{"compound": "tetragonal SrCu2Ge2", "space_group": "#139", "method": "DFT (r2SCAN)", "density of states within about 0.2 eV of the Fermi energy [states/eV per atom]": 0.307}
{"compound": "BN", "space_group": "Fm-3m", "method": "DFT (PBEsol)", "ρ [g/cm³]": 3.899, "average nearest-neighbor distance ⟨dNN⟩ [Å]": 1.742, "lattice constant a [Å]": 3.484, "smallest separation between any boron atom and another atom [Å]": 1.742, "experiment": "BN (cubic, zincblende, F-43m): density 3.48 g/cm³ (theoretical density)"}
{"compound": "tetragonal ordered ZnS0.5Se0.5", "space_group": "#115", "system": "under biaxial strain of +4.5% in the (001) plane", "method": "DFT (PBEsol)", "perpendicular strain ε⊥ along the (001) normal [%]": -5.680}
{"compound": "zinc-blende InP", "system": "under biaxial strain of -0.75% in the (111) plane", "method": "GFN1-xTB (tight binding)", "V/N [Å³ per atom]": 26.4, "experiment": "unstrained InP (F-43m): volume 25.03 Å³/atom (diffraction)"}